TiNiCo4 [F-43m] by r2SCAN (remark: doubtful; without LO-TO splitting) => highest phonon wavenumber at q = 0 (without LO–TO splitting) 388 1/cm
Cd2SrWO6 [C2/m] by r2SCAN+D3(BJ) (remark: without LO-TO splitting) => highest phonon wavenumber at q = 0 (without LO–TO splitting) 816 1/cm
Rb2CsTcO4 [I-4] by PBEsol (remark: without LO-TO splitting) => highest phonon wavenumber at q = 0 (without LO–TO splitting) 792 1/cm
bixbyite In2O3, +3% biaxial strain in the (111) plane by r2SCAN (remark: without LO-TO splitting) => highest phonon wavenumber at q = 0 (without LO–TO splitting) 617 1/cm; vs experiment: unstrained In2O3 (cubic bixbyite, Ia-3): highest zone-centre phonon = 628 cm⁻¹ (powder, 300 K, Raman scattering)
CrAu4 [I4/m] by PBEsol (remark: not the ground state; without LO-TO splitting) => highest phonon wavenumber at q = 0 (without LO–TO splitting) 185 1/cm
KTiF5 [Immm] by r2SCAN+D3(BJ)-ATM (remark: without LO-TO splitting) => highest phonon wavenumber at q = 0 (without LO–TO splitting) 651 1/cm
ScRhPt2 [P4/mmm] by optB88-vdW (remark: without LO-TO splitting) => highest phonon wavenumber at q = 0 (without LO–TO splitting) 230 1/cm
CsZnSb [P-6m2] by PET-OMat-S+D3(BJ) (machine-learned potential) (remark: without LO-TO splitting) => highest phonon wavenumber at q = 0 (without LO–TO splitting) 195 1/cm
LuMo5 [P4/mmm] by PET-OMAD-S (machine-learned potential) (remark: without LO-TO splitting) => highest phonon wavenumber at q = 0 (without LO–TO splitting) 250 1/cm
ZnSc2O [R3m] by r2SCAN (remark: without LO-TO splitting) => highest phonon wavenumber at q = 0 (without LO–TO splitting) 415 1/cm
NaIrS2 [P3m1] by PET-OMat-S (machine-learned potential) (remark: without LO-TO splitting) => highest phonon wavenumber at q = 0 (without LO–TO splitting) 354 1/cm
TaWSe2Te2 [P-6m2] by rVV10 (remark: without LO-TO splitting) => highest phonon wavenumber at q = 0 (without LO–TO splitting) 265 1/cm